formula & space group & case & method & remark & volume per atom [Å3/atom] & measured \\
\hline
ScAlN2 & C2/m & -1% uniaxial strain along [001] & PBEsol & - & 9.8 & - \\
Heusler Ru$_{2}$HfSn & - & - & MACE-MPA-0 (machine-learned potential) & - & 16.4 & - \\
zircon-type calcium chromate & - & -0.75% biaxial strain in the (001) plane & PBE & - & 14.0 & unstrained CaCrO4 (I41/amd): volume = 13.89 Å³/atom (diffraction) \\
trigonal TiO$_{2}$ (titania) & P3$_{1}$21, #152 & -1% uniaxial strain along [0001] & WC & doubtful: the cells may differ in a second way, such as a distortion that only some of them made, so their differences needn't come from the stated change & 17.4 & unstrained TiO2 (P42/mnm): volume = 10.41 Å³/atom (diffraction) \\